Simulation summary

1. chalcopyrite ZnSnAs2: PBE0 V/N 25.4 Å3/atom; vs measured: volume 25.04 Å³/atom (diffraction)
2. BN in F-43m, +3.6% uniaxial strain along [111], other dimensions held: r2SCAN average nearest-neighbour interatomic distance 1.569 Å, d_min(N–first shell) 1.569 Å, longest N bond length in the first coordination shell 1.626 Å
3. Ti4MoWC4 in Pm, +0.75% biaxial strain in the (001) plane: HSE06 density of states within about 0.2 eV of the Fermi energy 0.207 states/eV per atom, strain energy per atom 2.230 meV/atom, average in-plane normal stress (+ tensile, − compressive) 4.006 GPa
4. γ''-NbNi3 in I4/mmm, #139, -0.5% uniaxial deformation along [110]: PBEsol V/N 11.9 Å3/atom; vs measured: unstrained NbNi3 (I4/mmm): volume 12.14 Å³/atom (diffraction)
5. H2Pb2Se2BrCl in Cm, #8: HSEsol (remark: doubtful: it includes the strain energy of another functional's geometry) ΔE_mix vs. C2/m HPbSeBr and C2/m HPbSeCl -0.735 meV/atom
6. GeS2 in Ibam, #72, cell parameters taken from SiS2: LDA calculated minimum direct band gap 1.822 eV
7. Cu2SnCl6 in R3, #146: r2SCAN+D3(BJ) V/N 22.9 Å3/atom
8. ordered ZnS0.5Se0.5 in I-42d, #122, ε_biax = -1% in the (110) plane: r2SCAN-L V/N 21.0 Å3/atom